DFT results

We ran PBE on gold(III) oxide (Au2O3) [Fdd2, #43] and found that its atomic volume is 13.9 Å3/atom. When it is measured, the volume is 12.95 Å³/atom (diffraction).